DFT results

According to vdW-DF-C09, Cu₂MnHfS₄ (space group I4̄2m) ((010) in-plane biaxial strain of +1%) has a net magnetic moment μ of 0.00 μB/atom.
At the DFT-r2SCAN level, Ba₅V₅O₁₄ (space group P3̄m1) ((0001) in-plane biaxial strain of +1.5%) shows a cell parameter a of 5.861 Å, a cell length c of 11.95 Å, a density ρ of 5.444 g/cc, an average nearest-neighbor distance of 2.041 Å, a min. O–1NN distance of 1.698 Å and a largest O–ligand distance in the first coordination shell of 2.014 Å. In the lab, unstrained Ba5V5O14 (P-3m1) shows a = 5.78, c = 11.897 Å (powder, Guinier XRD).
According to DFT-r2SCAN, Ag₂HgGeO₄ (space group C2) has a density ρ of 7.761 g/cc and an average nearest-neighbor distance of 1.951 Å.
At the DFT (LDA) level, Bi2Se2S (space group R3m) (remark: doubtful: the gap is so narrow that the bands may be inverted) shows a harmonic average of the effective mass of holes over crystal directions of 0.268 m_e.